Simulation summary

Within r2SCAN, Co<sub>3</sub>Cr (Pmmm) is found to have a density of states within about 0.2 eV of the Fermi level of 0.819 states/eV per atom, a mean Fermi velocity of 2.992 10⁵ m/s, a spin polarisation near the Fermi level of -8.35 % and a largest spin moment on one atom of 1.770 μB.

Lu<sub>2</sub>AsTe (P6<sub>3</sub>/mmc) was studied in HSE06, where its density of states within about 0.2 eV of the Fermi level equals 0.360 states/eV per atom.

NbPb<sub>2</sub>O<sub>4</sub> (I4/mmm) (using the Ba<sub>2</sub>NbO<sub>4</sub> cell parameters) was studied in HSE06, where its density of states within about 0.2 eV of the Fermi level equals 0.344 states/eV per atom.

Within MS1, Au2CdZn (I4/mmm) (remark: doubtful: it relaxed to a cell whose proportions differ from the given one's by over 8%) is found to have a density of states within about 0.2 eV of the Fermi level of 0.243 states/eV per atom, a mean Fermi velocity of 14.64 10⁵ m/s and an energy relative to the P4/mmm structure of 58.85 meV/atom.

Within HSE06, D019 GaFe<sub>3</sub> (P6<sub>3</sub>/mmc) (uud spin arrangement) is found to have a density of states within about 0.2 eV of the Fermi level of 0.398 states/eV per atom, a spin polarisation near the Fermi level of -11.22 % and a largest spin moment on one atom of 2.819 μB. Experiment gives GaFe3 (Fm-3m) an ordered moment of 2.5 μB (for Fe).

CaMnAlIn2 (P4/mmm) was studied in r2SCAN (remark: not the ground state; doubtful), where its density of states within about 0.2 eV of the Fermi level equals 0.253 states/eV per atom.

Within LDA, Ga3PBi2 (P4/mmm) is found to have a density of states within about 0.2 eV of the Fermi level of 0.461 states/eV per atom.

Within PBEsol, MnFe3Ni3 (R3m) (remark: doubtful) is found to have a density of states within about 0.2 eV of the Fermi level of 1.360 states/eV per atom, a spin polarisation near the Fermi level of -30.57 % and a largest spin moment on one atom of 2.102 μB.

Within MN15-L, V2Se3Te (R3m) is found to have a density of states within about 0.2 eV of the Fermi level of 0.253 states/eV per atom, a spin polarisation near the Fermi level of 64.06 % and a largest spin moment on one atom of 1.623 μB.

Within BLYP, Ga<sub>3</sub>Cu<sub>3</sub>Ag (I4mm) (using the AgCu<sub>3</sub>Al<sub>3</sub> cell parameters) (remark: doubtful) is found to have a density of states within about 0.2 eV of the Fermi level of 0.260 states/eV per atom.

Within HSE12, Zr<sub>2</sub>TiC<sub>2</sub> (Immm) (biaxial ε<sub>∥</sub> = +3%, (001) plane) is found to have a density of states within about 0.2 eV of the Fermi level of 0.363 states/eV per atom, an energy relative to the unstrained cell of 33.39 meV/atom and a mean in-plane stress, positive in tension of 11.88 GPa.

Within PBEsol, FeMn<sub>2</sub>Nb (P4/mmm) is found to have a density of states within about 0.2 eV of the Fermi level of 1.131 states/eV per atom, a mean Fermi velocity of 2.574 10⁵ m/s, a spin polarisation near the Fermi level of 41.88 %, a shear modulus (Hill average) of 80.53 GPa, a Young's modulus (Hill average) of 216.2 GPa and an elastic constant C11 of 320.0 GPa.

Within HSE06, GaCu<sub>2</sub>AgTe<sub>4</sub> (I-42m) (biaxial ε<sub>∥</sub> = -1%, (001) plane) is found to have a density of states within about 0.2 eV of the Fermi level of 0.540 states/eV per atom.

Mo2RhCu5 (Amm2) (on the lattice of Mo2RhCo5) was studied in PBEsol, where its density of states within about 0.2 eV of the Fermi level equals 0.683 states/eV per atom.

Al<sub>5</sub>PtCo<sub>2</sub>Ir<sub>2</sub> (C2/m) was studied in r2SCAN, where its density of states within about 0.2 eV of the Fermi level equals 0.306 states/eV per atom.

RuZrSi (P-62m) (+4.5% uniaxial strain parallel to [11-20]) was studied in WC, where its density of states within about 0.2 eV of the Fermi level equals 0.519 states/eV per atom.

Within v2-sregTM, HfYSb (P4/nmm) is found to have a density of states within about 0.2 eV of the Fermi level of 0.807 states/eV per atom.

Within WC, NiCoAs (F-43m) is found to have a density of states within about 0.2 eV of the Fermi level of 0.794 states/eV per atom and a mean Fermi velocity of 3.104 10⁵ m/s.

Within PBEsol, CdCu<sub>2</sub>La<sub>2</sub> (Immm) is found to have a density of states within about 0.2 eV of the Fermi level of 0.783 states/eV per atom.

Within r2SCAN-L, SnZrS<sub>2</sub>Se<sub>2</sub> (Cm) is found to have a density of states within about 0.2 eV of the Fermi level of 0.104 states/eV per atom.

PdCo<sub>4</sub>Pt (P3m1) (using the FeCo<sub>4</sub>Pd cell parameters) was studied in r2SCAN, where its density of states within about 0.2 eV of the Fermi level equals 0.645 states/eV per atom, its spin polarisation near the Fermi level equals -55.54 % and its largest spin moment on one atom equals 1.965 μB.

Within PBEsol, Cu<sub>6</sub>Sc<sub>2</sub>Ge (C2/m) (under 6 GPa) is found to have a density of states within about 0.2 eV of the Fermi level of 0.519 states/eV per atom.

Au<sub>2</sub>CuAg<sub>2</sub> (I4mm) was studied in r2SCAN+rVV10 (remark: doubtful), where its density of states within about 0.2 eV of the Fermi level equals 0.245 states/eV per atom.

MgCo2Pb (P4/mmm) was studied in LDA, where its density of states within about 0.2 eV of the Fermi level equals 0.575 states/eV per atom, its mean Fermi velocity equals 2.330 10⁵ m/s, its shear modulus (Hill average) equals 65.88 GPa, its Young's modulus (Hill average) equals 170.1 GPa, its elastic constant C11 equals 223.5 GPa and its elastic constant C12 equals 68.35 GPa.

AlMo<sub>4</sub>Ti (C2/m) (-0.75% uniaxial strain parallel to [001]) was studied in PBEsol, where its density of states within about 0.2 eV of the Fermi level equals 0.818 states/eV per atom, its energy relative to the unstrained cell equals 0.741 meV/atom and its uniaxial stress, positive in tension equals -1.948 GPa.

Co<sub>2</sub>NbTaSi<sub>4</sub> (P-4m2) was studied in LDA, where its density of states within about 0.2 eV of the Fermi level equals 0.785 states/eV per atom.

Bi<sub>4</sub>AuPd<sub>3</sub>Sr<sub>2</sub> (P-4m2) was studied in HSE06, where its density of states within about 0.2 eV of the Fermi level equals 0.380 states/eV per atom.

CoMn<sub>2</sub>Si (F-43m) was studied in r2SCAN, where its density of states within about 0.2 eV of the Fermi level equals 0.852 states/eV per atom, its mean Fermi velocity equals 3.007 10⁵ m/s, its spin polarisation near the Fermi level equals -55.79 % and its largest spin moment on one atom equals 3.543 μB.

Sc<sub>3</sub>N (R-3c) (-1.5% biaxial strain parallel to (10-10), zero out-of-plane strain) was studied in PBEsol, where its density of states within about 0.2 eV of the Fermi level equals 1.270 states/eV per atom, its energy relative to the unstrained cell equals 5.999 meV/atom and its mean in-plane stress, positive in tension equals -3.631 GPa.

Within PBEsol, Zn<sub>2</sub>CuCdO<sub>4</sub> (P2/m) (under 12 GPa) is found to have a density of states within about 0.2 eV of the Fermi level of 0.454 states/eV per atom.

Al<sub>2</sub>InMn (I4/mmm) was studied in PBEsol+SOC, where its density of states within about 0.2 eV of the Fermi level equals 0.371 states/eV per atom, its largest spin moment on one atom equals 2.102 μB and its largest orbital moment on one atom, in size equals 0.034 μB.

Within r2SCAN, IrPb<sub>6</sub>O (P-31m) is found to have a density of states within about 0.2 eV of the Fermi level of 0.572 states/eV per atom.